Simulation summary

Au-Ag-In compound AuAg2In (P-6m2)
functional: GGA-PBEsol
remark: without LO-TO splitting
highest Γ-point phonon frequency: 169 cm^-1

CsCl-type YMg, under uniaxial strain of +2.4% in the [110] direction, other dimensions fixed
functional: GGA-PBEsol
remark: without LO-TO splitting
highest Γ-point phonon frequency: 230 cm^-1

α-LiFeO2-type InLiO2, biaxially strained by +1% in the (001) plane
functional: GGA-PBEsol
remark: without LO-TO splitting
highest Γ-point phonon frequency: 516 cm^-1

yttrium tantalum selenide YTaSe4 (P2/c)
functional: GGA-PBEsol
remark: without LO-TO splitting
highest Γ-point phonon frequency: 264 cm^-1

Ti-Pt compound TiPt2 (Cmmm)
functional: SevenNet-0 (machine-learned potential)
remark: without LO-TO splitting
highest Γ-point phonon frequency: 229 cm^-1

w-BN (P63mc)
functional: GGA-PBEsol
remark: without LO-TO splitting
highest Γ-point phonon frequency: 1116 cm^-1
lab value: BN (hexagonal layered (h-BN), P63/mmc): highest zone-centre phonon = 1365 cm⁻¹ (powder, Raman spectroscopy)

hcp Re, biaxially strained by +2.4% in the (0001) plane
functional: PET-MAD-S 1.6 (machine-learned potential)
remark: without LO-TO splitting
highest Γ-point phonon frequency: 117 cm^-1

rhombohedral Sb, biaxially strained by -1% in the (0001) plane
functional: GGA-PBE
remark: without LO-TO splitting
highest Γ-point phonon frequency: 151 cm^-1
lab value: unstrained Sb (rhombohedral beta-antimony, R-3m): highest zone-centre phonon = 150.1 cm⁻¹ (Raman microscopy)